Computed values

OFR2 predicts that AgCO3 in #167 has a computed band gap of 0.00 eV.
HSEsol predicts that Co2Fe7 in #164 has a computed band gap of 0.00 eV.
optB88-vdW predicts that Hf3Co8Cu in R3m has a computed band gap of 0.00 eV.
DFT-LDA gives KLi3H4Se4 in P2 a computed band gap of 2.38 eV.
HSEsol gives Ru a computed band gap of 0.00 eV. Experimentally, it has a band gap of 0 eV (a metal, no gap).
DD-RSH-CAM predicts that C2H12F6N2Si in C2/c (at 3 GPa) has a computed band gap of 13.51 eV.
HSE06 hybrid DFT gives BaInO6SrV in #216 (on the lattice of BaSrCoVO6) a computed band gap of 3.48 eV.
r2SCAN meta-GGA predicts that Mg7Pd3 in #229 (on the lattice of Pd3In7) has a computed band gap of 0.00 eV.
GW (G₀W₀@r2SCAN) predicts that B-O5Ta2 in #15 (+2.25% uniaxial strain along [100], other dimensions held) has a computed band gap of 4.46 eV. In experiments on unstrained O5Ta2 (phase not stated), the band gap is 3.9 eV.
HSE06 hybrid DFT gives rhombohedral AlLaO3 (-1% biaxial strain in the (10-10) plane) a computed band gap of 5.16 eV. In the lab, unstrained AlLaO3 (R-3c) shows a band gap of 5.6 eV (single crystal, optical measurement).
HSE06 hybrid DFT gives Tl4Se5Te in I4/m (at 1.5 GPa) a computed band gap of 0.00 eV.
TPSSh gives ordered Cd0.375Zn0.625S0.75Te0.25 in #156 (+1.6% biaxial strain in the (0001) plane) a computed band gap of 1.11 eV.